At the MACE-MPA-0 (machine-learned potential) level, LuYO3 in Pm-3m shows a volume of 14.8 Å³/atom. At the RPBE level, ordered Cd0.125Mg0.875 in P-6m2 shows a volume of 23.0 Å³/atom. According to rev-vdW-DF2, ReMo2TaS8 in Pmm2 (-0.5% biaxial strain in the (010) plane) has a volume of 17.9 Å³/atom. According to PET-OMat-S (machine-learned potential), nickel in Cmcm has a volume of 11.3 Å³/atom. Measurements on Ni (Fm-3m) find a volume of 10.94 Å³/atom (293 K, diffraction). At the GGA-PBEsol level, NbHfCaNaO6 in F-43m shows a volume of 12.9 Å³/atom. According to GGA-PBE, ordered Si0.5Ge0.25Sn0.25 in Pmm2 has a volume of 24.9 Å³/atom. At the PBE+D3(BJ) level, ordered GaSe0.75S0.25 in P3m1 shows a volume of 24.0 Å³/atom. According to DFT-LDA, Pt3VSe8 in P2/m has a volume of 20.0 Å³/atom. At the SCAN level, BaH2 in Fm-3m shows a volume of 21.3 Å³/atom. When BaH2 (Pnma) is measured, the volume is 18.54 Å³/atom (diffraction). At the MEAM (force field) level, Ni5Co2 in Immm (+2% uniaxial strain along [100]) shows a volume of 11.1 Å³/atom. At the DFT-LDA level, TiSiC2 in R3m shows a volume of 11.4 Å³/atom. At the rev-vdW-DF2 level, GeSi2C2 in R3m (at 1 GPa) shows a volume of 12.6 Å³/atom. At the DFT-LDA level, ordered PbS0.75Te0.25 in Cm (remark: doubtful) shows a volume of 33.1 Å³/atom. At the SevenNet-0+D3(BJ) (machine-learned potential) level, ordered Mg0.75Zn0.25O in R-3m (-3% biaxial strain in the (0001) plane) shows a volume of 9.1 Å³/atom. At the SevenNet-l3i5 (machine-learned potential) level, InGaO3 in I4/mcm (at 12 GPa) shows a volume of 10.4 Å³/atom. Measurements on InGaO3 (P63/mmc) at ambient pressure find a volume of 11.42 Å³/atom (diffraction). At the MACE-MPA-0 (machine-learned potential) level, In2CO3 in P63/mcm shows a volume of 16.6 Å³/atom. According to r²SCAN, ZrGeSi2O8 in C2/m has a volume of 9.4 Å³/atom. At the PET-OMat-S (machine-learned potential) level, Zn3Cd2S4Se in R3m (-3.6% biaxial strain in the (0001) plane) shows a volume of 22.0 Å³/atom. At the PBE+D3(BJ) level, AlCuCl2Br2 in Cm (+2% uniaxial strain along [010]) shows a volume of 23.5 Å³/atom. According to GGA-PBE, ZrAl2CaO6 in P4/mmm has a volume of 10.0 Å³/atom. At the GGA-PBEsol level, Mo2WN3 in P-3m1 shows a volume of 9.9 Å³/atom. According to GGA-PBEsol, ordered ZnS0.5Se0.5 in P3m1 has a volume of 20.8 Å³/atom. According to GGA-PBE, Zn2Mg2S2SeTe in P1 has a volume of 24.8 Å³/atom. At the PET-OMat-S (machine-learned potential) level, Ga3As2Sb in I-4m2 shows a volume of 25.8 Å³/atom. At the GFN1-xTB (tight binding) level, Bi2Te in P-3m1 (-0.75% biaxial strain in the (0001) plane) shows a volume of 31.4 Å³/atom. According to PET-OMAD-S (machine-learned potential), Zr3Ta2Nb2N7 in R3m has a volume of 11.0 Å³/atom. According to MACE-MPA-0 (machine-learned potential), CdCsI2Br in Pmm2 has a volume of 41.2 Å³/atom. According to r²SCAN, SnCdSi2O6 in C2/c (+2.4% biaxial strain in the (001) plane) has a volume of 13.3 Å³/atom. According to r²SCAN, Si3C5 in P-43m has a volume of 9.2 Å³/atom. At the MACE-MPA-0 (machine-learned potential) level, sibirskite (CaHBO3) (+2% biaxial strain in the (001) plane) shows a volume of 11.1 Å³/atom. When unstrained CaHBO3 (P21/c) is measured, the volume is 10.61 Å³/atom (diffraction). At the GGA-PBEsol level, TiW4 in R-3m shows a volume of 15.4 Å³/atom. According to GGA-PBE, WSiC2 in P63mc (+3% biaxial strain in the (0001) plane) has a volume of 12.3 Å³/atom.